DFT results

Cr1 Mg1 O4 in #141 was studied in MACE-MPA-0 (machine-learned potential), where its volume per atom equals 12.0 Å^3/atom. In experiments on Cr1 Mg1 O4 (Cmcm), the volume is 11.78 Å³/atom (diffraction). Within r2SCAN+D3(BJ), the (001) alpha-cristobalite SiO₂ surface in #92 (7.0 Å slab) is found to have an ionization potential of 8.42 eV. Measurements on SiO2 (amorphous) find an ionisation energy of 9.4 eV. L12 PtNi3 in Pm-3m was studied in WC, where its density of states N(E) averaged over approximately E_F ± 0.2 eV equals 1.634 states/eV per atom, its electron spin polarization in an energy window around E_F equals -67.23 % and its maximum local spin moment equals 0.702 μ_B. Within DFT-PBEsol, Hf2 Pb1 Zr3 in #187 is found to have an a-axis length of 3.231 Å and a c of 15.05 Å. The (010) surface of monoclinic ZrO2 in P21/c (5.2 Å film) was studied in DFT (LDA), where its EA equals 1.49 eV. Measurements on ZrO2 (phase not stated) find an electron affinity of 2.4 eV. the (110) B1 Sb1 surface in #216 (5.5 Å slab) was studied in vdW-DF-cx, where its E_vac − E_F equals 5.26 eV. the (112̄0) N3 Ti1 V1 Zr1 surface in #156 (6.1 Å slab) was studied in DFT-PBEsol, where its density of states N(E) averaged over approximately E_F ± 0.2 eV equals 0.527 states/eV per atom. Within DFT-PBEsol, Co4 Fe1 in #12 is found to have a total magnetic moment per atom of 1.77 Bohr magnetons per atom. Measurements on Fe0.2Co0.8 (alloy) find a saturation moment per atom of 1.95 μB. Bi2 Ge2 Se5 in #164 was studied in DFT-r2SCAN, where its calculated electronic band gap equals 0.63 eV. ordered Sn₀.₂₅Ge₀.₇₅O₂ in #3 was studied in rigid-ion Morse (force field), where its enthalpy of mixing ΔH_mix from the Pbcn end members SnO₂ and GeO₂ equals 16.38 meV atom⁻¹. A neutral hydrogen interstitial (Hᵢ) in Cr1 Cu1 S2 in #160 (28-atom supercell, elemental reference states) was studied in WC (remark: doubtful: it includes the strain energy of another functional's geometry), where its E_form equals 0.63 eV. Within PET-OMAD-S (machine-learned potential), WSiC2 in P3m1 is found to have a lowest zone-center optical phonon frequency (negative if imaginary) of 127.7 cm^-1. the (110) β-ThCl₄ surface (11.9 Å slab) was studied in MACE-MPA-0 (machine-learned potential), where its specific surface energy equals 0.16 J/m2. A neutral missing tungsten atom (VW) (site 2 of 3) in Mo1 S4 Te4 W3 in #156 (supercell size: 36 atoms) was studied in DFT (LDA), where its maximum local spin moment equals 0.001 μ_B. A sheet of HfZr3Sn4Te16 was studied in DFT-PBEsol (remark: doubtful: it includes the strain energy of another functional's geometry), where its mixing energy relative to isostructural ZrSnTe₄ and HfSnTe₄ sheets equals -0.181 meV atom⁻¹. Within DFT (LDA), NiS in Fm-3m is found to have a density of states N(E) averaged over approximately E_F ± 0.2 eV of 0.651 states/eV per atom and a mean carrier speed at the Fermi energy of 7.000 10⁵ m/s. Within DFT-PBEsol, Ge1 N4 Si2 in #6 is found to have a calculated maximum gap around the Fermi energy of 3.607 eV and a calculated ε(lowest unoccupied) − ε(highest occupied) of 3.607 eV. Within DFT-PBE, the (010) surface of GaAlN2 in Pmc21 (11.0 Å film) is found to have an average nearest-neighbor distance of 1.882 Å, an extent of the slab's atomic coordinates along the surface normal of 9.000 Å and a minimum interatomic distance of 1.826 Å. Within DFT-HSE06, a sheet of SnGeSSe in Pm (2 layers) (remark: doubtful) is found to have an ionization potential of 4.59 eV. Within DFT-PBE, a two-dimensional crystal of Cl2 I1 P3 Zn6 (remark: doubtful: it includes the strain energy of another functional's geometry) is found to have a ΔE_f of -0.44 eV/atom. Within WC, the (110) surface of InN in F-43m (14.3 Å film) is found to have an EA of 4.94 eV. In experiments on InN (P63mc), the electron affinity is 5.8 eV. Ba3 O9 Ti2 Zr1 in #164 was studied in rigid-ion Morse (force field), where its volume per atom equals 13.4 Å^3/atom. Within PBE+D3(BJ), a (010)-oriented slab of ordered Cs₀.₅Rb₀.₅ (film thickness ~13 Å, plane indexed on the ordered lattice) is found to have a density of states N(E) averaged over approximately E_F ± 0.2 eV of 1.055 states/eV per atom. Within PBE+D3(BJ), a neutral bismuth antisite on the antimony site (BiSb) in Bi1 F2 N2 Sb1 in #15 (supercell size: 24 atoms) is found to have an average outward displacement of the defect's nearest neighbors of 0.113 Å and a max. displacement of host atoms of 0.204 Å.